HISS gives Ge replacing vanadium in scheelite-type VYO₄ (space group I4₁/a, No. 88) (25% Ge substitution) (remark: doubtful: the cells may differ in a second way, such as a distortion that only some of them made, so their differences needn't come from the stated change) a calculated maximum gap around the Fermi energy of 4.004 eV, a calculated energy separation between the highest filled and lowest empty states of 0.152 eV and a max. atomic spin moment m_s of 0.357 μ_B. When undoped VYO4 (I41/amd) is measured, the band gap is 3.8 eV. HSE06 predicts that Zr substituting for Mg in ilmenite-type MgGeO3 (space group R-3) (1 in 8) has a calculated maximum gap around the Fermi energy of 2.740 eV and a calculated energy separation between the highest filled and lowest empty states of 2.704 eV. Experimentally, undoped MgGeO3 (Pbca) has an optical gap of 5.68 eV (polycrystal, 295 K, diffuse reflectance). HSE06 predicts that the barium iron fluoride BaFe₂F₈ (space group C2, No. 5) has a calculated maximum gap around the Fermi energy of 5.251 eV, a calculated energy separation between the highest filled and lowest empty states of 5.251 eV and a max. atomic spin moment m_s of 4.218 μ_B. HSE06 gives Te replacing Se in Mg₆S₅Se (space group C2/m, No. 12) (1-in-6 replacement) a calculated maximum gap around the Fermi energy of 3.280 eV and a calculated energy separation between the highest filled and lowest empty states of 3.280 eV.